Calculations on the neutral oxygen vacancy (VO) (3-fold site) in nickel selenite (Pnma) (supercell of 40 atoms) with PBEsol (remark: not the ground state; doubtful: the moment doesn't fit the electron count, so bands are partly filled on this k-mesh) yield a net spin moment of the cell of 15.58 μB and a largest spin moment on one atom of 1.576 μB. With LDA, we obtain for H6LiMnRb2 (P-3m1) a largest spin moment on one atom of 2.009 μB. Calculations on FeRhS4 (P2_1/c) with PBEsol (remark: without LO-TO splitting) yield a highest zone-center phonon frequency of 410 cm⁻¹. With r²SCAN, we obtain for Mg2RhAu (P4/mmm) a lattice constant a of 3.239 Å, a lattice constant c of 6.069 Å, a density of 9.088 g/cm³, a mean distance to the nearest neighbour of 2.722 Å and a shortest distance between two atoms of 2.695 Å. Calculations on a chlorine-for-tellurium substitution (ClTe) (next to 2 Bi, 3 K and 1 Sc) in BiK2ScTe4 (P2/m) (1 of 16 replaced) with HSE06 yield a theoretical widest gap near the Fermi level of 1.667 eV and a theoretical gap between filled and empty levels of 0.000 eV. Calculations on Li5Ni7 (Pmm2) with MACE-MPA-0 (machine-learned potential) yield a volume of 11.8 Å³ per atom. With r2SCAN+D4, we obtain for a neutral Cd vacancy (site 3 of 5) in Cd5STe4 (Cm) (30-atom cell) (remark: doubtful) a net spin moment of the cell of 0.500 μB and a largest spin moment on one atom of 0.080 μB. Calculations on a La5NS4(100) slab (R-3m) (13.6 Å thick film) with r²SCAN yield a density of states within about 0.2 eV of the Fermi level of 0.507 states/eV per atom. Calculations on Nb4W3 (R-3m) with optB88-vdW yield a density of states within about 0.4 eV of the Fermi level of 0.839 states/eV per atom. Calculations on the neutral carbon vacancy (VC) (site 1 of 4) in C6CrNb4Zr (P2/m) (24-atom supercell, referenced to the pure elements) with PBEsol (remark: not the ground state) yield a formation energy of 0.22 eV. With HSE06, we obtain for HfZrN2 (P-6m2) a density of states within about 0.4 eV of the Fermi level of 0.204 states/eV per atom. Calculations on Co4FeNi3 (P-6m2) with SevenNet-l3i5 (machine-learned potential) yield a bulk modulus of 188 GPa. Calculations on a scheelite-type calcium molybdate(001) slab (I4_1/a) (8.5 Å thick film) with r²SCAN yield a mean distance to the nearest neighbour of 1.877 Å, a distance between the film's outermost nuclei of 7.549 Å and a shortest distance between two atoms of 1.753 Å. Calculations on Ni2Si2Zr (Fmmm) with SG4 yield a volume of 13.4 Å³ per atom. Experiment gives Ni2Si2Zr (I4/mmm) a volume of 13.61 Å³/atom (diffraction). With PBEsol, we obtain for AlGdNi (P-62m) a transverse speed of sound in a polycrystal of 2.235 km/s and an elastic Debye temperature of 285.6 K. Calculations on an Au3Nb2(110) slab (I4/mmm) (6.1 Å thick film) with HSEsol yield a theoretical band gap of 0.00 eV.